DFT results

Compound & Symmetry & measured & Theory & Average volume per atom [Å³ per atom] \\
\hline
Ag$_{3}$InI$_{6}$ & C2 & - & r2SCAN+rVV10 & 37.5 \\
SrAg$_{2}$GeSe$_{4}$ & I$\bar{4}$ & - & r²SCAN & 29.1 \\
La3Pd6Al2 & Im-3m & - & r²SCAN & 20.6 \\
MnBe$_{2}$Si & I$\bar{4}$m2 & - & r²SCAN & 9.8 \\
CaLaAlO4 & P212121 & - & r²SCAN & 14.8 \\
Ti$_{4}$Sb$_{2}$O$_{11}$ & C2/c & - & r²SCAN & 12.4 \\
scheelite ErVO$_{4}$ & - & ErVO4 (I41/amd): volume 13.17 Å³/atom (diffraction) & r2SCAN+rVV10 & 11.4 \\
Rh$_{5}$B$_{2}$ & C2/c & - & r²SCAN & 11.7 \\